DFT results

| Crystal | Symmetry | Functional | Result | experiment |
|---|---|---|---|---|
| RbBi2F7 | Cmm2 | G0W0 with spin-orbit coupling | theoretical E_gap 6.33 eV | - |
| CsCl-type NbRu | - | r²SCAN | V/N 15.8 Å³/atom | volume 16.14 Å³/atom (diffraction) |